Task: estimate the DFT-PBEsol result for Rh2PtAl3 (space group P4/mmm).
Answer: energy of formation -1.0 eV/atom

Task: estimate the SevenNet-l3i5 (machine-learned potential) result for Al₅NP₃Sb (space group #8).
Answer: energy of formation -0.5 eV/atom

Q: What does hybrid DFT (HSE06) give for Ba₃SrCa₂S₆ (space group #8)?
A: The theoretical band gap is 3.1 eV.

Q: What does TPSS give for L12 FePt₃ (+3% axial strain in the [110] direction) (remark: not the ground state)?
A: The theoretical band gap is 0.0 eV.

Task: estimate the r2SCAN+D3(BJ) result for WMo₃SSe₇ (space group #156).
Answer: theoretical smallest direct gap 0.934 eV

Task: estimate the DFT-PBEsol result for NaLiCa₂AsP (space group #25) (1/1 superlattice).
Answer: energy of formation -0.9 eV/atom

Task: estimate the DFT-PBEsol result for HfZr2C3 (space group P3m1) (+1.6% biaxial strain in the (0001) plane, other dimensions held).
Answer: theoretical band gap 0.4 eV

Q: What does hybrid DFT (HSE06) give for CdHgS2 (space group R3m) (at 1.5 GPa)?
A: The lowest optical phonon at the zone centre (negative if imaginary) is 23.49 cm⁻¹.

Task: estimate the WC result for RhPb₂ (space group #225).
Answer: volume 24 Å³/atom
As measured, RhPb2 (I4/mcm) has a volume of 21.64 Å³/atom (diffraction).

Q: What does r2SCAN+rVV10 give for Sn₂S₃ (space group #12)?
A: The lattice constant a is 6.661 Å, the lattice constant b is 3.845 Å, the lattice constant c is 9.286 Å, the density is 4.797 g/cm³, the mean distance to the nearest neighbour is 2.644 Å and the β of the conventional cell is 103.8 °.
In the lab, Sn2S3 (ottemannite, Pnma) shows a density of 4.806 g/cm³ (calculated from X-ray cell).

Q: What does DFT (r2SCAN) give for Zn4O3S (space group I-42m) (at 4 GPa)?
A: The static permittivity is 9.

Task: estimate the DFT (r2SCAN) result for CaGa₂SiP₂N₂ (space group #42).
Answer: theoretical band gap 0.0 eV